* Ca6C32F7 in R3: r²SCAN calculated bandgap energy 0.00 eV
* Cd2SiAs2Br2 in P-4m2: HSE06 calculated bandgap energy 0.93 eV
* rock-salt PbSe in Fm-3m: HSE06 calculated bandgap energy 0.78 eV [observed: band gap 0.26 eV (295 K, optical absorption edge)]
* Cd14TiTe16 in P-42m: HSE06 calculated bandgap energy 1.68 eV
* Nd7ThRu8O24 in Pm: r²SCAN (remark: 4f levels left out) calculated bandgap energy 0.00 eV
* K4AlSe3 in C2/m: HSE06 calculated bandgap energy 2.60 eV
* Mo2OsB2 in P4/mbm: r²SCAN calculated bandgap energy 0.00 eV
* Zr5Si2B4N2 in P-3m1, no spin: r²SCAN calculated bandgap energy 0.00 eV
* K4Pd3S2 in P-3m1: HSE06 calculated bandgap energy 0.34 eV
* thoreaulite (SnTa2O6): G0W0 with spin-orbit coupling calculated bandgap energy 3.71 eV
* Ca2Hg5In in Amm2: r2SCAN+rVV10 calculated bandgap energy 0.00 eV
* Na(HNO3)3(NO3) in R3: HSE06 calculated bandgap energy 5.27 eV
* Ge11As9 in Pnnm: HSE06 calculated bandgap energy 1.90 eV
* Be3N2 in P6_3/mmc: r²SCAN calculated bandgap energy 4.01 eV [observed: Be3N2 (Ia-3): band gap 3.8 eV (film, ellipsometry)]
* RuW17S36 in Amm2: HSE06 calculated bandgap energy 0.65 eV
* K2MgGeTe4 in I-42m: HSE06 calculated bandgap energy 1.34 eV